Simulation summary

Cs₂FI (R3̄m), at 1.5 GPa by PBE0@PBE → calculated band gap Eg 5.4 eV
MgCu₃Cd₂O₆ (P4mm), at 3 GPa by rev-vdW-DF2 → calculated band gap Eg 0.0 eV
Ti2HfCN2 (I4/mmm), -1.5% uniaxial strain along [001] by DFT-r2SCAN → calculated band gap Eg 0.0 eV
Fe3PdPtNi (P4mm) by optB88-vdW (remark: not the ground state) → calculated band gap Eg 0.0 eV
W₃MoTe₈ (P6̄m2), +1.2% uniaxial strain along [11-20] by HSE06@PBE → calculated band gap Eg 1.1 eV
Zn₅S₃Se₂ (Cm), +3% uniaxial strain along [001] by DFT-r2SCAN → calculated band gap Eg 2.1 eV
wurtzite LiF (P6₃mc) by DFT (LDA) → calculated band gap Eg 7.5 eV; vs observed: LiF (Fm-3m): band gap = 13.7 eV (single crystal, direct)
Hf₈CN₃ (C222), at 4 GPa by DFT-PBEsol → calculated band gap Eg 0.0 eV
cubic K₃Sb, at 1 GPa by GW (G0W0 from LDA) → calculated band gap Eg 2.1 eV; vs observed: K3Sb (cubic, Fm-3m): band gap = 1.4 eV (p-type photocathode)
TiCr₃Al₂C₂ (P3m1), +2.25% shear strain between [1-100] and [11-20] by DFT-PBE → calculated band gap Eg 0.0 eV
Ru3Co (Pmm2), on the lattice of Ru3Rh by WC → calculated band gap Eg 0.0 eV
CsNaI₂ (P3̄m1) by HSE06@PBE → calculated band gap Eg 4.4 eV
α-Si₃N₄, -1.5% biaxial strain in the (11-20) plane, other dimensions held by HSE06@PBE → calculated band gap Eg 6.1 eV; vs observed: unstrained Si3N4 (P31c): optical gap = 5.6 eV (powder, diffuse reflectance edge)
Pb2BiTaO6 (Pmna) by DFT-PBE → calculated band gap Eg 0.0 eV
SnGeSeTe (Pmn2₁), -1.5% biaxial strain in the (010) plane by PBE0 → calculated band gap Eg 1.0 eV
ZnCd₅Te₆ (P31m), -1% biaxial strain in the (0001) plane by WC → calculated band gap Eg 0.9 eV
In₂O₃ (R3m) by r²SCAN+SOC → calculated band gap Eg 1.1 eV; vs observed: In2O3 (cubic, Ia-3): band gap = 2.8 eV (direct)
K₂Na₂OI₂ (I4/mmm), at 4 GPa by DFT (LDA) → calculated band gap Eg 1.5 eV
Lu2Si2O7 (Fd-3m), +0.5% uniaxial strain along [110] by DFT-r2SCAN → calculated band gap Eg 5.7 eV; vs observed: unstrained Lu2Si2O7 (C2/m): optical gap = 7.15 eV (10 K, exciton peak in synchrotron VUV luminescence excitation)
WMo (R3) by DFT-PBEsol → calculated band gap Eg 0.0 eV
HfSnO₄ (P4̄m2), at 3 GPa by PBE0@PBE → calculated band gap Eg 4.2 eV
Sc₂AlIn₃N₆ (P1) by GLLB-SC → calculated band gap Eg 3.0 eV
TaMo2S5Se, sheet by WC → calculated band gap Eg 0.0 eV
Pt₃NiGe₂Si₂ (Pm), +2.4% uniaxial strain along [001], other dimensions held by vdW-DF-cx → calculated band gap Eg 0.0 eV